| crystal | space group | case | theory | remark | refraction index | optical birefringence | measured |
|---|---|---|---|---|---|---|---|
| cubic ScF3 | - | - | revPBE | of the electrons alone, at long wavelengths | 1.49 | 0.000 | refractive index = 1.401 (at 589 nm, only one index listed) |
| zinc blende CuCl | #216 | - | r2SCAN0 | of the electrons alone, at long wavelengths | 1.88 | 0.000 | refractive index = 1.92 (at 5000 nm) |
| triphylite (LiFePO4) | - | - | DFT (PBEsol) | of the electrons alone, at long wavelengths | 2.11 | 0.218 | refractive index = 1.702 (triphylite, at 589 nm, greatest principal value), size of the birefringence = 0.008 (triphylite) |
| double perovskite Ca2AlTaO6 | - | - | RPBE | of the electrons alone, at long wavelengths | 2.07 | 0.0155 | - |
| BeTe | F-43m | on the r2SCAN structure | r2SCAN with independent particles and G0W0's gap, at long wavelengths | - | 2.49 | 0.000 | refractive index = 2.65 (at 589 nm) |
| parascandolaite (KMgF3) | - | - | PBE0 | of the electrons alone, at long wavelengths | 1.41 | 0.000 | refractive index = 1.404 (powder, at 589 nm, grain immersion) |
| rock-salt SrSe | Fm-3m | - | r2SCAN+D3 | of the electrons alone, at long wavelengths | 2.17 | 0.000 | refractive index = 2.22 (at 589 nm) |
| zinc blende GaP | - | - | HSE06 hybrid DFT | of the electrons alone, at long wavelengths | 2.99 | 0.000 | refractive index = 3.31 |